Simulation summary

GGA-PBE run on ordered Mg0.25Zn0.75O in Amm2, ε_[100] = -1%, uniaxial finished: computed VBM–CBM gap = 1.3 eV; vs experiment: Mg0.25Zn0.75O (alloy, P63mc): band gap 3.83 eV (film, optical absorption)
GGA-PBEsol run on Au3Co3Ru2 in P4mm, ε_[100] = +2%, uniaxial finished: electronic DOS in a window of about ±0.2 eV centered on the Fermi energy = 1.175 states/eV per atom, spin polarisation of the electronic states near the Fermi level = -31.15 %, maximum atom-resolved spin moment = 1.762 Bohr magnetons, ΔE vs. the undeformed cell = 1.815 meV per atom, axial stress under uniaxial loading (tensile positive) = 2.318 GPa
EAM (force field) run on TaW3Mo3 in Cm, -0.5% biaxial strain in the (001) plane finished: ΔE vs. the undeformed cell = 1.184 meV per atom, average in-plane normal stress (+ tensile, − compressive) = -2.378 GPa
GGA-PBE run on KCu4As2 in R-3m, +1.5% biaxial strain in the (0001) plane finished: computed VBM–CBM gap = 0.0 eV
GGA-PBE run on ordered Ta2Mo0.5W0.5Co in P4/mmm, ε_biax = +2.25% in the (110) plane, all other strains zero finished: electronic DOS in a window of about ±0.2 eV centered on the Fermi energy = 0.604 states/eV per atom, spin polarisation of the electronic states near the Fermi level = 55.90 %, maximum atom-resolved spin moment = 1.162 Bohr magnetons, ΔE vs. the undeformed cell = 23.39 meV per atom, average in-plane normal stress (+ tensile, − compressive) = 10.21 GPa
LDA run on ordered GaTe0.25Se0.75 in P3m1 (remark: doubtful: the gap is so narrow that the bands may be inverted) finished: hole conductivity effective mass (directional harmonic mean) = 0.095 m_0
HSE06@PBE run on ordered KTa0.5Nb0.5O3 in R3m finished: computed VBM–CBM gap = 3.9 eV; vs experiment: KTa0.5Nb0.5O3 (alloy): band gap 3.6 eV
GGA-PBEsol run on ZrAl3-type TlPd3 in I4/mmm, (110) biaxial strain, ε = +1% finished: (110) out-of-plane strain = -1.127 %